Calculated properties

Fe3CoTe4 (P-4m2), -1.5% equibiaxial strain in (001) by rev-vdW-DF2 => unit cell dimension a 3.626 Å, c-axis lattice parameter 12.72 Å, density 7.315 g/cm3, mean nearest-neighbour distance 2.526 Å, shortest Te nearest-neighbour distance 2.483 Å, longest Te–X distance (X = first-shell neighbor) 2.575 Å
Ta3Nb3CN5 (P4mm) by PBEsol => unit cell dimension a 3.074 Å, c-axis lattice parameter 13.43 Å, density 11.82 g/cm3, mean nearest-neighbour distance 2.185 Å
VTaC2 (R-3m) by PBE => unit cell dimension a 3.076 Å, c-axis lattice parameter 14.87 Å, density 10.46 g/cm3, mean nearest-neighbour distance 2.149 Å, shortest Ta nearest-neighbour distance 2.201 Å, longest Ta–X distance (X = first-shell neighbor) 2.201 Å
CsNaNiO2 (C2/m) by PBE+U => unit cell dimension a 12.28 Å, unit-cell parameter b 3.481 Å, c-axis lattice parameter 9.274 Å, β (conventional cell) 110.8 °
PtNiCu2 (R3m), +1% equibiaxial strain in (10-10) by PBEsol => unit cell dimension a 2.613 Å, c-axis lattice parameter 25.02 Å, density 12.71 g/cm3, mean nearest-neighbour distance 2.523 Å, shortest Cu nearest-neighbour distance 2.480 Å, longest Cu–X distance (X = first-shell neighbor) 2.672 Å
Zr2N2O (P21/m), initial structure: P21/m by PBE => unit cell dimension a 4.322 Å, unit-cell parameter b 3.478 Å, c-axis lattice parameter 8.751 Å, density 5.819 g/cm3, mean nearest-neighbour distance 2.089 Å, β (conventional cell) 100.6 °
beta′-NbRu, at 15 GPa by PBEsol => unit cell dimension a 2.976 Å, c-axis lattice parameter 3.306 Å, density 11.00 g/cm3, mean nearest-neighbour distance 2.676 Å, shortest Ru nearest-neighbour distance 2.676 Å, longest Ru–X distance (X = first-shell neighbor) 3.306 Å [experiment: NbRu (β' martensite, tetragonal, P4/mmm) at ambient pressure: a = 3.11 Å (intermediate-temperature phase)]
BaSrTiSnO6 (Pmmm), +1.2% equibiaxial strain in (100) by LDA => unit cell dimension a 3.965 Å, unit-cell parameter b 5.688 Å, c-axis lattice parameter 5.712 Å, density 6.284 g/cm3, mean nearest-neighbour distance 2.140 Å, shortest Sr nearest-neighbour distance 2.802 Å
Tl2CuInCl6 (P-3m1) by PBE => unit cell dimension a 7.225 Å, c-axis lattice parameter 6.267 Å, density 4.688 g/cm3, mean nearest-neighbour distance 2.700 Å
Heusler TaRu2Al (Fm-3m), at 15 GPa by PBE => unit cell dimension a 6.071 Å, density 12.17 g/cm3, mean nearest-neighbour distance 2.629 Å, shortest Ta nearest-neighbour distance 2.629 Å, longest Ta–X distance (X = first-shell neighbor) 2.629 Å, relative volume change -5.332 % [experiment: TaRu2Al (Fm-3m) at ambient pressure: a = 6.13 Å (powder X-ray diffraction)]
BaCaTi2O6 (P4/mmm), -1.6% axial strain in the [110] direction by r²SCAN => unit cell dimension a 3.907 Å, c-axis lattice parameter 7.880 Å, density 5.098 g/cm3, mean nearest-neighbour distance 2.100 Å, shortest Ba nearest-neighbour distance 2.735 Å, longest Ba–X distance (X = first-shell neighbor) 2.852 Å
TiVO4 (Pc), -2.25% axial strain in the [010] direction by PBEsol => unit cell dimension a 5.471 Å, unit-cell parameter b 4.458 Å, c-axis lattice parameter 5.454 Å, density 4.512 g/cm3, mean nearest-neighbour distance 1.851 Å, shortest Ti nearest-neighbour distance 1.852 Å
EuSrSeTe (R3m), -3% uniaxial strain along [0001] by PBE => unit cell dimension a 4.569 Å, c-axis lattice parameter 21.66 Å, density 5.675 g/cm3, mean nearest-neighbour distance 3.151 Å, shortest Sr nearest-neighbour distance 3.160 Å, longest Sr–X distance (X = first-shell neighbor) 3.292 Å
Cu2ZnGeTe4 (I-42m), -1.5% axial strain in the [001] direction by PBEsol => unit cell dimension a 6.025 Å, c-axis lattice parameter 11.68 Å, density 6.077 g/cm3, mean nearest-neighbour distance 2.553 Å, shortest Te nearest-neighbour distance 2.523 Å, longest Te–X distance (X = first-shell neighbor) 2.645 Å [experiment: unstrained Cu2ZnGeTe4 (I-42m): a = 5.999 Å (reported as stannite, Cu/Zn disorder likely, X-ray diffraction); unstrained Cu2ZnGeTe4 (stannite, I-42m): density = 6.067 g/cm³ (300 K, X-ray)]
TiAl2 (Cmmm), -1% axial strain in the [010] direction by PBE => unit cell dimension a 3.939 Å, unit-cell parameter b 12.03 Å, c-axis lattice parameter 4.018 Å, density 3.554 g/cm3, mean nearest-neighbour distance 2.723 Å, shortest Al nearest-neighbour distance 2.708 Å [experiment: TiAl2 (Cmmm): a = 3.959, b = 12.094, c = 4.032 Å (diffraction, on the paper's own axes); unstrained TiAl2 (I41/amd): density = 3.512 g/cm³ (X-ray density)]
Fe5Co4Ni (P4/mmm) by PBE => unit cell dimension a 2.855 Å, c-axis lattice parameter 14.12 Å, density 8.275 g/cm3, mean nearest-neighbour distance 2.460 Å